Computed values

GeSi10Sn3 (space group Cm, monoclinic), neutral H interstitial defect, 42 atoms per supercell / r2SCAN / density of states within about 0.4 eV of the Fermi energy: 0.073 states/eV per atom
MgAu5As (space group P4/mmm) / TM / density of states within about 0.4 eV of the Fermi energy: 0.373 states/eV per atom
Ag3Zn2F8 (space group C2/m) / WC / density of states within about 0.4 eV of the Fermi energy: 0.407 states/eV per atom
GaMn3 (space group P21/m, monoclinic), Ga-site In, site fraction 1/8 / PBEsol (remark: doubtful) / density of states within about 0.4 eV of the Fermi energy: 1.023 states/eV per atom / spin polarisation of the electronic states near the Fermi level: -0.40 % / total magnetization of the cell: 9.838 μ_B / max. atomic spin moment ms: 2.376 μ_B
K3ZrNb2O9 (space group P-3m1) / HSE06 / density of states within about 0.4 eV of the Fermi energy: 0.342 states/eV per atom
Al2Pd (space group Fm-3m, cubic), Pd-site Ag, site fraction 1/8 / AM05 / density of states within about 0.4 eV of the Fermi energy: 0.385 states/eV per atom
Pt2In3 (space group P-3m1), Be substituting for In (11-fold site), 1 in 18 / SCAN / density of states within about 0.4 eV of the Fermi energy: 0.223 states/eV per atom
InMg5Pd (space group P4/mmm, tetragonal), In-site Hg, site fraction 1/4 / HISS / density of states within about 0.4 eV of the Fermi energy: 0.305 states/eV per atom
SrNi2Si2N (space group I4/mmm), neutral Ni vacancy, 30-atom cell / HSEsol / density of states within about 0.4 eV of the Fermi energy: 0.236 states/eV per atom
Al3B6Co20 (space group Fm-3m, cubic) / OFR2 / density of states within about 0.4 eV of the Fermi energy: 0.963 states/eV per atom / spin polarisation of the electronic states near the Fermi level: -43.26 % / max. atomic spin moment ms: 1.221 μ_B; vs experiment: ordered moment = 0.6 μB (for Co, thermomagnetic measurement)
AlGa2Rh4Y (space group R-3m, rhombohedral), neutral Rh vacancy (14-fold site), 32 atoms per supercell / PBEsol / density of states within about 0.4 eV of the Fermi energy: 0.337 states/eV per atom
BaCoGd2O5 (space group Immm, orthorhombic), Co-site Cu, site fraction 1/4 / PBEsol / density of states within about 0.4 eV of the Fermi energy: 0.192 states/eV per atom / spin polarisation of the electronic states near the Fermi level: -44.73 % / total magnetization of the cell: 62.27 μ_B / max. atomic spin moment ms: 6.851 μ_B
La2Pt3Sn (space group P63/mmc), Al substituting for Sn, 1 in 6 / PBEsol / density of states within about 0.4 eV of the Fermi energy: 0.716 states/eV per atom
Ta4NbGe (space group Amm2) / PBEsol / density of states within about 0.4 eV of the Fermi energy: 0.795 states/eV per atom / ΔE_mix vs. Cmmm Nb5Ge and Cmmm Ta5Ge: 1.217 meV/atom
InIrO8Sc2 (space group Cmmm, orthorhombic), neutral O vacancy (next to 1 In and 2 Sc), 24 atoms per supercell / r2SCAN / density of states within about 0.4 eV of the Fermi energy: 0.446 states/eV per atom
InZn12 (space group I4/mmm, tetragonal), Zn-site Ga (site 3 of 3), 4.17% Ga doping / MVS / density of states within about 0.4 eV of the Fermi energy: 0.288 states/eV per atom